{"formula": "CuPtPS2", "sg": "Cmc21", "xc": "r2SCAN", "atomic volume [Å³/atom]": 16.6}
{"formula": "TiSi2-type titanium digermanide (001) surface", "xc": "r2SCAN", "E_surf [J/m2]": 1.64}
{"formula": "cesium uranium fluoride (Cs2UF7)", "sg": "P2_1/c", "case": "(10-1)-oriented surface", "xc": "r2SCAN+rVV10", "E_surf [J/m2]": 0.22}
{"formula": "La7Co2In3 intermetallic", "sg": "Cmmm", "xc": "r2SCAN", "lowest formation energy of an AB + BA antisite defect pair [eV]": 0.48}
{"formula": "C2O2N2Br2", "sg": "P21/c", "xc": "r2SCAN+rVV10", "bulk elastic modulus [GPa]": 13}
{"formula": "cubic barium titanate", "sg": "Pm-3m", "xc": "r2SCAN", "ρ [g/cm³]": 6.08, "decomposition energy (negative if stable) [meV/atom]": 9, "cohesive energy [eV/atom]": 6.45, "experiment": "density = 6.02 g/cm³ (cubic)"}
{"formula": "Y2Cu3 intermetallic", "sg": "Cmcm", "xc": "r2SCAN", "vF (rms) [10⁵ m/s]": 4.29, "plasma frequency along the a axis [eV]": 3.67, "ħω_p,b [eV]": 2.89, "Drude plasma frequency for E ∥ c [eV]": 4.70}
{"formula": "barium iron uranium oxide (Ba2FeUO6)", "sg": "Fm-3m", "xc": "r2SCAN+U", "G-modulus [GPa]": 73, "elastic modulus (E) [GPa]": 188}
{"formula": "w-indium nitride", "xc": "r2SCAN", "net magnetization [μB/atom]": 0.00}
{"formula": "copper silicide (CuSi)", "sg": "Immm", "case": "(017)-oriented surface", "xc": "r2SCAN", "remark": "perhaps lowered by a distortion", "E_surf [J/m2]": 0.97}
{"formula": "InSbSe", "sg": "P2_1/m", "xc": "HSE06", "calculated VBM–CBM gap [eV]": 1.10}
{"formula": "LiMg2Ga intermetallic", "sg": "Fm-3m", "case": "(110)-oriented surface", "xc": "r2SCAN", "vacuum work function [eV]": 3.72}
{"formula": "Y2Br3 (yttrium sesquibromide)", "sg": "C2/m", "xc": "vdW-DF3-opt2", "formation energy per atom [eV/atom]": -1.58}
{"formula": "Ca16N8SeF7", "sg": "P-1", "xc": "HSE06", "remark": "the magnetic order is undecided", "net magnetization [μB/atom]": 0.03}
{"formula": "strontium calcium phosphide (SrCaP2)", "sg": "P-62m", "xc": "HSE06", "net magnetization [μB/atom]": 0.00}
{"formula": "cadmium zinc cobalt selenide (Cd3Zn12CoSe16)", "sg": "I-43m", "xc": "HSE06", "calculated VBM–CBM gap [eV]": 2.17}
{"formula": "ZnIn2Se4", "sg": "I-4", "xc": "r2SCAN+rVV10", "ρ [g/cm³]": 5.40, "decomposition energy (negative if stable) [meV/atom]": -20, "cohesive energy [eV/atom]": 3.26, "experiment": "density = 5.44 g/cm³ (defect chalcopyrite)"}
{"formula": "gadolinium beryllium silicide (Gd2BeSi3)", "sg": "Fmmm", "case": "(111)-oriented surface", "xc": "RPBE", "RPBE ΔE_ads(*H) [eV]": -0.44}
{"formula": "BaSrCaWO6", "sg": "Pc", "xc": "r2SCAN", "net magnetization [μB/atom]": 0.00}
{"formula": "Te7O6F30", "sg": "R-3", "xc": "G0W0 from r2SCAN", "fast impact-ionisation onset E_onset (electrons, G0W0) [eV]": 16.4, "onset energy of fast impact ionization for holes (G0W0) [eV]": 9.4, "one-shot GW lifetime of electrons 15 eV above the bottom of the conduction band [fs]": 17.46, "calculated Eg (G0W0, as used in the ionization rates) [eV]": 6.50}
{"formula": "yttrium nitride (Y3N2)", "sg": "P-3m1", "xc": "r2SCAN+D4", "exfoliation energy per unit area [meV Å⁻²]": 140.8, "non-dispersion part of the exfoliation energy [meV Å⁻²]": 129.97}
{"formula": "Gd2Li2Sb2Se9", "sg": "Pbam", "xc": "r2SCAN+rVV10", "ρ [g/cm³]": 5.62, "decomposition energy (negative if stable) [meV/atom]": 31, "cohesive energy [eV/atom]": 3.87}
{"formula": "Be2PN3", "sg": "Cmc2_1", "xc": "r2SCAN", "high-frequency dielectric constant ε∞ used in the polaron model": 4.34, "static dielectric constant used in the polaron calculation": 8.7, "⟨ħω_LO⟩ [meV]": 130}
{"formula": "SnZnCu2Te2Se2", "sg": "C2", "xc": "r2SCAN", "calculated VBM–CBM gap [eV]": 0.00}
{"formula": "Bi2SmO4Br", "sg": "P4/mmm", "xc": "HSEsol", "remark": "4f moments left out", "net magnetization [μB/atom]": 0.00}
{"formula": "Fe3Al8 intermetallic", "sg": "C2/c", "xc": "r2SCAN", "vF (rms) [10⁵ m/s]": 2.12, "plasma frequency along the a axis [eV]": 1.22, "ħω_p,b [eV]": 1.47, "Drude plasma frequency for E ∥ c [eV]": 1.66}
{"formula": "α-cesium molybdate (112) surface", "sg": "Pnma", "xc": "r2SCAN+rVV10", "E_surf [J/m2]": 0.37}
{"formula": "Ni2In3 intermetallic", "sg": "P-3m1", "xc": "r2SCAN", "atomic volume [Å³/atom]": 17.6, "experiment": "volume = 17.65 Å³/atom (diffraction)"}
{"formula": "gallium aluminum nitride (Ga3AlN4)", "sg": "Pmn2_1", "xc": "HSE06", "atomic volume [Å³/atom]": 11.1}
{"formula": "zirconium indium nitride (Zr4InN2)", "sg": "Cmcm", "case": "N_i center", "xc": "r2SCAN", "binding energy of a single interstitial N atom [eV]": 1.42, "change in cell volume induced by one extra nitrogen atom [Å^3]": 9.1, "ΔM_tot of the cell on adding one N atom [μB]": 0.00}
{"formula": "Zr3CoAs2", "sg": "Pnma", "xc": "r2SCAN", "particle elongation (Gibbs–Wulff construction)": 1.03, "flatness of the equilibrium crystal habit": 1.05, "Wulff-averaged surface energy [J/m2]": 1.61, "ΔEf (5 nm particle) [eV/atom]": -0.744, "sphericity Ψ of the equilibrium particle shape": 0.94}
{"formula": "nickel copper oxide (Ni3CuO)", "sg": "Pm-3m", "xc": "r2SCAN", "bulk elastic modulus [GPa]": 176}